Formula & Symmetry & Case & measured & Theory & Remark & Result \\
\hline
GaAlNP & Pm & C_N (next to 3 Al and 1 Ga), sublattice concentration 1/8 & - & GGA-PBEsol & - & unit-cell edge length a 5.889 Å; cell parameter along the b axis 3.453 Å; cell parameter along the c axis 5.978 Å; average bond length at the dopant site (4 nearest neighbors) 2.010 Å; relative change in volume per atom -0.270 % \\
MgMnO₃ ilmenite & - & v_Mg⁰, 40-atom cell, μ_i = μ_i(pure element) & - & r²SCAN & - & energy of formation 8.67 eV \\
IrPt₂NiAl₄ & Pmm2 & Cd_Al (next to 6 Al, 2 Ir and 6 Pt), 6.25% Cd-doped & - & WC & - & mean density of states in a window of roughly ±0.4 eV centred on E_F 0.358 states/eV per atom \\
NbWS4 & Pm & sheet, 1 layer & - & LDA & - & work function φ 6.14 eV \\
(112̄0)-oriented NiCu₃ surface & R3̄m & t_film = 7.5 Å & - & r²SCAN & doubtful: it includes the strain energy of another functional's geometry & surface energy γ 2.00 J m⁻² \\
(010)-oriented NaLi₂Sc₃N₃Cl₃ surface & Cm & t_film = 10.0 Å & - & GGA-PBEsol & - & surface energy γ 1.15 J m⁻² \\
α-SnO & - & two-dimensional crystal, 1-layer-thick film & - & PBE+D3(BJ) & - & formation energy -1.24 eV/atom \\
α-GeSe & Pnma & - & band gap 1.14 eV (orthorhombic, single crystal) & LDA & - & theoretical band gap E_g 0.23 eV \\
zinc-blende CdS & - & - & band gap 2.42 eV (sphalerite, 298 K) & WC & - & theoretical band gap E_g 0.92 eV \\
beta-Si3N4 & P63/m & (0001) surface, 7.3 Å film & - & r²SCAN & - & VBM depth below vacuum 6.00 eV \\
ordered Cs₃.₅K₂.₅InAs₃ & Pm & - & - & r²SCAN+D3(BJ)-ATM & doubtful: it includes the strain energy of another functional's geometry & formation energy -0.55 eV/atom \\
TaNb2CN2 & P-6m2 & W substituting for Nb, 1 in 8 & - & GGA-PBEsol & - & unit-cell edge length a 2.952 Å; cell parameter along the c axis 8.561 Å; average bond length at the dopant site (6 nearest neighbors) 2.206 Å; relative change in volume per atom -0.698 % \\